Simulation summary

Compound & Symmetry & System & Theory & Remark & Computed VBM–CBM gap [eV] & lab value \\
\hline
Pr₃PbTe₂ & Immm & - & r2SCAN+rVV10 & 4f levels left out & 0.00 & - \\
B3 BeTe & - & - & DD-r2SCANH with spin-orbit coupling & - & 2.75 & band gap = 2.7 eV (zincblende) \\
SnCdCuAgSe₄ & I4̄ & - & DFT-HSE06 & - & 0.61 & - \\
seligmannite (CuPbAsS₃) & - & - & DD-r2SCANH with spin-orbit coupling & - & 1.29 & band gap = 1.33 eV (295 K) \\
Ag₂Se & P2₁2₁2₁ & - & DFT-HSE06 & - & 0.00 & band gap = 0.07 eV (approximate) \\
hexagonal diamond Si & - & - & DFT-HSE06 & - & 0.96 & band gap = 1.2 eV (4-layer polytype, optical transmission) \\
chalcopyrite ZnSiP2 & I-42d & - & DFT-r2SCAN & - & 1.57 & band gap = 2.15 eV (chalcopyrite, single crystal, 77 K, pseudodirect, lowest of three valence bands, polarized optical absorption) \\
HfMgO₃ & R3c & - & PBE0 & - & 7.65 & - \\
PtBa₂Ge₃ & Fmmm & - & DFT-r2SCAN & - & 0.00 & - \\
MgZnTeSe & Pca21 & - & DFT-r2SCAN & - & 2.44 & - \\
Bi₃Sc₄Se & P6̄m2 & - & r2SCAN+rVV10 & - & 0.00 & - \\
Cu₂Zn₃P₄O₁₆ & P1 & - & r2SCAN+U & - & 0.38 & - \\
La3GaOS5 & Pnma & - & DD-r2SCANH with spin-orbit coupling & - & 2.37 & band gap = 2.3 eV (diffuse reflectance) \\
Ag2InGaSe4 & I-4 & - & DFT-HSE06 & - & 1.18 & AgGa0.5In0.5Se2 (alloy, I-42d): band gap = 1.4 eV (optical transmission edge) \\
NbTl₃Se₄ & I4̄3m & start: r²SCAN & GW (G0W0@r2SCAN) & - & 2.98 & - \\
olivine-type Mn2SiS4 & Pnma & - & DFT-HSE06 & - & 2.53 & - \\
chalcopyrite ZnSiAs₂ & - & - & an optimally tuned hybrid with spin-orbit coupling & - & 1.78 & band gap = 1.74 eV \\
HfCuKS₃ & Cmcm & - & DFT-HSE06 & - & 1.62 & optical gap = 1.7 eV (roughly, at an unstated temperature, by diffuse reflectance, on a powder) \\
In₂AgAsS₂ & I4̄m2 & - & r2SCAN+rVV10 & - & 0.24 & - \\
In₈Se & I4/mmm & - & HSE06+D3 & - & 0.00 & - \\
stannite-type ZnCu₂GeS₄ & - & - & TASK & - & 1.25 & band gap = 2.25 eV (stannite, 300 K, direct) \\
BiRbTe₂ & R3̄m & - & DFT-HSE06 & - & 1.60 & - \\
SnTl₂As₂Se₆ & P3̄ & - & DFT-HSE06 & - & 1.13 & band gap = 1.08 eV (powder, diffuse reflectance) \\
Sc₂SrSe₄ & Fd3̄m & - & DD-r2SCANH with spin-orbit coupling & - & 2.95 & - \\